First-principles data

compound  space group  case  method  remark  maximum zone-center phonon frequency (no LO-TO splitting) [cm⁻¹]  experiment
TiNbCu3  I4mm  -  PET-OMat-S (machine-learned potential)  without LO-TO splitting  244  -
NbGa2SbO8  Cm  at the lattice parameters of Al2NbSbO8  PBEsol  without LO-TO splitting  978  -
PbSnTi2O6  P4/mmm  on the lattice of PbSnZr2O6  MACE-MPA-0 (machine-learned potential)  without LO-TO splitting  449  -
InGaS2  R3m  on the lattice of InGaSe2  MACE-MPA-0+D3(BJ) (machine-learned potential)  without LO-TO splitting  285  -
NbSc2BaO6  R32  -  SevenNet-l3i5 (machine-learned potential)  without LO-TO splitting  696  -
Al8Se5S3  P3m1  -  PET-OMat-S+D3(BJ) (machine-learned potential)  without LO-TO splitting  469  -
WMo3S8  P-6m2  -2.4% biaxial strain in the (0001) plane, other dimensions held  GFN1-xTB (tight binding)  doubtful: it relaxed to a cell whose proportions differ from the given one's by over 8%; without LO-TO splitting  461  -
Cd2SSe  P-4m2  -  PBE+D3(BJ)  without LO-TO splitting  250  -
ScBa2Cu3O7  Pmmm  -  MACE-MPA-0 (machine-learned potential)  without LO-TO splitting  617  -
ZrPbO3  P4mm  -  PBE  without LO-TO splitting  537  -
CdMgTe2  R3m  biaxial ε_∥ = -2%, (0001) plane  PBEsol  without LO-TO splitting  257  -
Sn2Si7C  P1  -  PBEsol  doubtful: it relaxed to a cell whose proportions differ from the given one's by over 8%; without LO-TO splitting  712  -
MoHfS5  Pm  -  PET-OMAD-S (machine-learned potential)  without LO-TO splitting  408  -
PtCd4  Ccce  -  PET-OMat-S (machine-learned potential)  without LO-TO splitting  161  -
Ni3PdGeSi3  Pm  -  PET-OMat-S (machine-learned potential)  without LO-TO splitting  395  -
CuAl2  P-3m1  +0.5% uniaxial strain parallel to [1-100]  PET-MAD-S 1.6 (machine-learned potential)  without LO-TO splitting  350  -
ZrHfSe4  I-4m2  -  PBE  without LO-TO splitting  199  -
zinc-blende CdS  F-43m  +0.75% uniaxial strain along [111]  PET-OMat-S (machine-learned potential)  without LO-TO splitting  216  CdS (F-43m): highest zone-centre phonon = 246 cm⁻¹ (film, 4.1 nm, 100 K, in situ resonant Raman)
RuCuAl4  P4/nmm  +2% biaxial strain in the (001) plane  PET-OMat-S (machine-learned potential)  without LO-TO splitting  322  -
zinc-blende InP  F-43m  -  PBEsol  without LO-TO splitting  298  highest zone-centre phonon = 306.9 cm⁻¹ (zinc blende (B3), confocal micro-Raman)
TlAlCdTe4  I-4  -  SevenNet-l3i5 (machine-learned potential)  without LO-TO splitting  288  -
Sb2GaP2As  P3m1  -  PBEsol  without LO-TO splitting  377  -
GaInAsBi  R3m  on the lattice of GaInAsSb  PBE  without LO-TO splitting  236  -
Mg2BaP2  P-3m1  biaxial ε_∥ = +2.25%, (0001) plane  PBEsol  without LO-TO splitting  303  -